DFT results

Q: What does PET-OMat-S (machine-learned potential) give for Sc4InN5 [C2/m] (+2% uniaxial strain along [100], other dimensions held)?
A: The strain energy Es is 5.392 meV/atom and the uniaxial tensile stress (negative in compression) is 7.244 GPa.

Q: What does HSE06@PBE give for monoclinic strontium zirconium oxide [Cm, #8] (lattice fixed to that of CaZrO3)?
A: The calculated minimum vertical band gap is 5.133 eV.

Task: estimate the PBE+D3(BJ) result for PbSiP2 [P3m1] (remark: doubtful: the gap is so narrow that the bands may be crossed or inverted).
Answer: calculated bandgap 0.11 eV

When unstrained Nb2O5 (C2/c) is measured, the volume is 11.91 Å³/atom (diffraction).
Task: estimate the WC result for orthorhombic niobia [Cmmm, #65] (-2.4% [100] uniaxial strain).
Answer: cell volume per atom 13.7 Å³ per atom